First-principles data

Rh3In4 (R-3m) by HSE06 hybrid DFT => N(E) within ~0.2 eV of EF 0.385 states/eV per atom
Zr6PtSi2 (P-62m) by DFT (PBEsol) => N(E) within ~0.2 eV of EF 0.997 states/eV per atom, arithmetic mean of the Voigt and Reuss shear moduli 61.29 GPa, VRH-averaged elastic modulus E 159.8 GPa, stiffness matrix element C11 220.2 GPa, stiffness matrix element C12 90.77 GPa, stiffness matrix element C13 106.0 GPa
AuSnSb (Pmn21) by r2SCAN meta-GGA => N(E) within ~0.2 eV of EF 0.366 states/eV per atom, intraband plasma frequency ωp (isotropic average) 4.692 eV, orientationally averaged ρλ figure of merit 17.42 10⁻¹⁶ Ω m²
AgAl4 (I4/m) by r2SCAN meta-GGA => N(E) within ~0.2 eV of EF 0.324 states/eV per atom
HfTa2MoO6 (R3) by r²SCAN+D3(BJ) => N(E) within ~0.2 eV of EF 0.120 states/eV per atom, near-EF spin polarization 42.08 %, largest local spin magnetic moment μ_spin 0.702 μ_B
BaPt3Ag2 (P6/mmm) by DFT-LDA => N(E) within ~0.2 eV of EF 0.338 states/eV per atom
ZnZr3N4 (I4/mmm), using the MgZr3N4 cell parameters by HSE06 hybrid DFT => N(E) within ~0.2 eV of EF 0.206 states/eV per atom
Pt3Pd (Cmmm) by r²SCAN-L => N(E) within ~0.2 eV of EF 1.943 states/eV per atom, mean Fermi speed 3.043 10⁵ m/s
BaCu2Ni (R3m), on the lattice of BaIr2Ni by r2SCAN meta-GGA => N(E) within ~0.2 eV of EF 0.567 states/eV per atom, mean Fermi speed 4.884 10⁵ m/s, intraband plasma frequency ωp (isotropic average) 4.553 eV, basal-plane Drude plasma energy ħω_p 5.235 eV, ħω_p,c 2.720 eV, orientationally averaged ρλ figure of merit 14.02 10⁻¹⁶ Ω m²
ScCo3C (Pm-3m) by optB88-vdW => N(E) within ~0.2 eV of EF 0.458 states/eV per atom
Ti2VPt (P4/mmm), using the Hf2VPt cell parameters by OFR2 => N(E) within ~0.2 eV of EF 1.189 states/eV per atom, mean Fermi speed 3.042 10⁵ m/s
Sn3Se4Te2 (P-3m1), +1.6% uniaxial strain along [11-20] by HSE06+D3(BJ) => N(E) within ~0.2 eV of EF 0.055 states/eV per atom, strain energy 1.504 meV per atom, σ_uniaxial (tensile > 0) 1.247 GPa
Y3TiRu4 (P4/mmm) by LAK (remark: doubtful) => N(E) within ~0.2 eV of EF 0.625 states/eV per atom
LiAl2 (Fm-3m) by LAK => N(E) within ~0.2 eV of EF 0.332 states/eV per atom, mean Fermi speed 11.94 10⁵ m/s
alpha-Ti by optB86b-vdW => N(E) within ~0.2 eV of EF 1.148 states/eV per atom, mean Fermi speed 2.674 10⁵ m/s, intraband plasma frequency ωp (isotropic average) 3.891 eV, basal-plane Drude plasma energy ħω_p 3.845 eV, ħω_p,c 3.980 eV, orientationally averaged ρλ figure of merit 11.59 10⁻¹⁶ Ω m² [experimental value: plasma energy 2.52 eV (Drude fit by eye to infrared optical constants)]
VSTe (P3m1), using the SnSTe cell parameters by rVV10+SOC => N(E) within ~0.2 eV of EF 0.955 states/eV per atom, largest local spin magnetic moment μ_spin 1.603 μ_B, max. abs. orbital moment on a single atom 0.034 μ_B